DFT results

| Formula | Space group | Case | experiment | Method | Remark | Result |
|---|---|---|---|---|---|---|
| Al2In3NSb4 | R3m, #160 | - | - | DFT (PBEsol) | - | B0 51 GPa |
| Tl2SBr5Cl | I4mm | - | - | DFT (PBEsol) | - | electron band mass 0.32 m₀ |
| germanium telluride (GeTe) | Cmcm, #63 | - | GeTe (R3m): optical gap = 0.5 eV | HISS+SOC | - | calculated electronic band gap 0.00 eV |
| Mg4PbSe3Te2 | Cm, #8 | - | - | HSE06 hybrid DFT | - | electron band mass 0.69 m₀ |
| rhombohedral barium titanate | - | - | BaTiO3 (P4mm): band gap = 3.2 eV | HSE06 hybrid DFT | - | calculated electronic band gap 3.98 eV |
| 2H-SiC | P63mc | -0.8% uniaxial strain along [1-100] | - | GFN1-xTB (tight binding) | - | E(ε) − E(0) 0.802 meV atom⁻¹; applied uniaxial stress (σ > 0 for tension) -2.836 GPa |
| B19 PtTi | - | ε_[001] = +3%, uniaxial | - | HSE06 hybrid DFT | without LO-TO splitting | top zone-centre optical mode 263 cm⁻¹ |
| Hg4Mg2STe5 | P3m1, #156 | - | - | PET-OMAD-S (machine-learned potential) | - | minimum optical phonon frequency ω_min at the Γ point (imaginary modes negative) 10.39 cm⁻¹ |